## Gadox (gadolinium oxysulphide)
HISS results
highest spin magnetic moment among all atomic sites: 6.930 Bohr magnetons
measured: ordered moment 6.78 μB (powder, for Gd, 1.8 K, magnetisation plateau above 12 T)